B2 AgMg, biaxially strained by +1.5% in the (111) plane, cell otherwise fixed; vdW-DF-C09 (remark: without LO-TO splitting); highest zone-center phonon frequency 225 cm⁻¹
thortveitite-type O₇V₂Zn₂, at a pressure of 12 GPa; PET-OMAD-S (machine-learned potential); volume 11 Å³ per atom [measured: O7V2Zn2 (C2/m) at ambient pressure: volume = 12.71 Å³/atom (diffraction)]
N₂OSiZr (No. 9); PBEsol; lowest optical phonon at the zone centre (negative if imaginary) 119.3 cm⁻¹
CsCl-type AuCs, ε_[001] = +1.2%, uniaxial; SevenNet-l3i5+D3(BJ) (machine-learned potential) (remark: without LO-TO splitting); highest zone-center phonon frequency 60 cm⁻¹
Mn2AgTe4 (Fd-3m); PBEsol; density of states within about 0.4 eV of the Fermi level 0.666 states/eV per atom; spin polarisation near the Fermi level -5.26 %; largest spin moment on one atom 3.213 μB
Ni (No. 225); PBEsol; elastic constant C12 185.5 GPa; elastic constant C44 152.3 GPa; largest spin moment on one atom 0.708 μB; Poisson's ratio (Hill average) 0.293; longitudinal speed of sound in a polycrystal 6.370 km/s; transverse speed of sound in a polycrystal 3.446 km/s [measured: C12 = 147 GPa (cubic, single crystal, 298 K), C44 = 124.7 GPa (single crystal, 293 K, adiabatic), ordered moment = 0.6 μB (fcc, for Ni, 0 K, neutron diffraction), Poisson's ratio = 0.304 (A1 (fcc)), longitudinal speed of sound = 5600 m/s, or 5.6 km/s (298 K), transverse speed of sound = 3 km/s (isotropic)]
In2TeSe (R3m); PET-OMAD-S+D3(BJ) (machine-learned potential) (remark: without LO-TO splitting); highest zone-center phonon frequency 214 cm⁻¹
ClMnPZn, two-dimensional (2D) nanosheet; PBE (remark: not the ground state); net magnetic moment 1.2 μB per atom
AlAsBSb (No. 160), +1.5% isotropic strain within the (0001) plane; PET-OMat-S (machine-learned potential) (remark: doubtful: it relaxed to a cell whose proportions differ from the given one's by over 8%); energy relative to the unstrained cell 0.683 meV/atom; mean in-plane stress, positive in tension 0.278 GPa
GaInSe₃, two-dimensional (2D) nanosheet; PBE; ionization potential 6.0 eV
ScMoGa2 (Pmm2), +1% biaxial strain in the (001) plane; PBE; volume 18 Å³ per atom
Ge₃N₈Si₃ (No. 6), +1.2% isotropic strain within the (100) plane; PBE; volume 12 Å³ per atom
CrMo₃N₄ (No. 12), ε_[0001] = +1.5%, uniaxial; HSE06; largest spin moment on one atom 2.270 μB
Fe₈Ni₃Pt (No. 164), uniaxial ε_[0001] = +1.5%, ε_⊥ = 0; PBEsol; net magnetic moment 1.9 μB per atom
AlGaPSb (No. 25); PET-OMat-S (machine-learned potential); bulk modulus 59 GPa
B20 RuSi; PET-OMAD-S (machine-learned potential); longitudinal speed of sound in a polycrystal 6.240 km/s; transverse speed of sound in a polycrystal 3.301 km/s; elastic Debye temperature 468.7 K